Crystal	Space group	Case	Functional	Remark	Result	measured
V16Mo16O87Te	Cm	-	r2SCAN+rVV10	-	cell volume per atom 13.9 Å³/atom	-
Ti2Nb2N5	Cmcm	-	PBEsol, with faces that a learned potential relaxed and DFT didn't	-	E_form of a 5 nm particle from MLFF-relaxed slabs not re-relaxed in DFT -1.270 eV atom⁻¹	-
RbTaNb2O8	Cmc21	(010) surface	r2SCAN+rVV10	-	electron affinity (semilocal DFT) 2.22 eV; ionization potential (semilocal DFT) 5.47 eV	-
MgSc2Te4	P-3m1	-	r2SCAN+rVV10	-	formation energy from the elements -1.29 eV atom⁻¹	-
Sc5Hf2B13	Pm, no. 6	-	DFT (r2SCAN)	-	shear modulus μ 153 GPa; E-modulus 362 GPa	-
NiRhAl2	P4/mmm, no. 123	-	r2SCAN+rVV10	-	bulk modulus B_0 198 GPa	-
Tm3Rh2Ge2(012)	Pbcm, no. 57	-	DFT (r2SCAN)	-	E_surf 1.38 J m-2	-
Na2Sr2(O2)3	C2/m	-	HSEsol	-	formation energy from the elements -1.63 eV atom⁻¹	-
MoAg55Al8	P4/mmm	-	DFT (r2SCAN)	-	formation energy from the elements 0.00 eV atom⁻¹	-
AlSiCN	P3m1	-	r2SCAN+rVV10	-	computed E_gap 1.44 eV	-
thallium(I) metaphosphate (TlPO3)	P-421c, no. 114	(001) face	DFT (r2SCAN)	-	E_surf 0.14 J m-2	-
AuGa15As15I	Cm, no. 8	-	r2SCANh	-	computed E_gap 0.62 eV	-
YBi3O6	Ia-3, no. 206	-	r2SCAN+U	-	computed E_gap 2.89 eV	-
nickel(II) dichromate (NiCr2O7)	P21, no. 4	-	r2SCAN+U+rVV10	-	computed minimum direct band gap 2.32 eV	-
CdZnBe2Te4	I-4, no. 82	H_i center	r2SCAN+rVV10, against HSE06's band edges	-	donor transition level below the conduction band minimum 1.79 eV; energy of the defect's acceptor level (E_VBM = 0) 1.00 eV; ionization energy of the deepest defect level, measured from the nearer band edge 1.00 eV; ΔE_form(H_i, q = +1) at the VBM 1.20 eV	-
M'-yttrium orthotantalate	P2/c, no. 13	-	DFT (r2SCAN)	-	formation energy from the elements -3.57 eV atom⁻¹	formation enthalpy -2067 kJ/mol (M' monoclinic, powder, 298 K, oxide melt solution calorimetry with literature oxide enthalpies)
SnSiS4	I-4, no. 82	-	DD-r2SCANH with spin-orbit coupling	-	offset of the lowest direct gap above the band gap computed with DD-r²SCANH 0.05 eV	-
Pr2Co3Ge5	Ibam, no. 72	-	DFT (r2SCAN)	-	formation energy from the elements -0.52 eV atom⁻¹	-
dibismuth tetroxide (BiO2)	C2/c, no. 15	-	hybrid DFT (HSE06)	-	formation energy from the elements -0.90 eV atom⁻¹	-
Pt2GaGe2	P63/mmc	(0001) surface, sites: 2	the study of adsorption in the RPA (on RPBE's orbitals and structures)	-	RPA site-preference energy of CO (top minus best other site) 0.35 eV	-
Mg3B2N4(11-1)	P2/c, no. 13	-	DFT (r2SCAN)	may be polar	E_surf 0.93 J m-2	-
TiSn2O4	P42/mbc	-	DFT (r2SCAN)	-	mean surface energy of the equilibrium morphology 0.36 J m-2; dominant facet family's share of the equilibrium crystal shape (ECS) area 48 %; equilibrium morphology flatness 1; elongation ratio of the Wulff shape 2.8; Wulff shape sphericity Ψ 0.83; E_f of a 5 nm nanoparticle -2.154 eV atom⁻¹	-
CsPb14GdS16	P4/mmm	-	hybrid DFT (HSE06)	-	computed E_gap 1.00 eV	-
HfZr2Ge(210)	P42/n, no. 86	-	DFT-PBEsol	-	E_surf 1.99 J m-2	-
Ta6Ni9Pt2CuCd2	P4mm	interstitial He	DFT (r2SCAN)	-	binding energy of an extra helium atom to the host lattice -1.84 eV; relaxation volume of one He interstitial 22.4 Å^3; M_tot(host cell + one He atom) − M_tot(host cell) 0.00 μ_B	-
TlAlO2(OH)2	Pc, no. 7	-	r2SCAN+rVV10	-	bulk modulus B_0 98 GPa	-
CaNbO3	P-1, no. 2	-	DFT (r2SCAN)	-	net magnetization 0.00 μB per atom	-
K2BiPaO6(110)	Fm-3m, no. 225	-	DFT (r2SCAN)	-	E_surf 1.08 J m-2	-
Cu4Hf3O8(10-14)	R-3m, no. 166	-	DFT (r2SCAN)	may be polar	E_surf 1.13 J m-2	-
TiWAl2(112)	I4/mmm, no. 139	-	DFT (r2SCAN)	-	vacuum work function 4.57 eV	-
SrSbO3	P21/c, no. 14	-	DFT (r2SCAN)	-	shear modulus μ 59 GPa; E-modulus 155 GPa	-
Ca2Th2Ge3	I213	(100) surface, another cut	DFT (r2SCAN)	-	E_surf 1.08 J m-2	-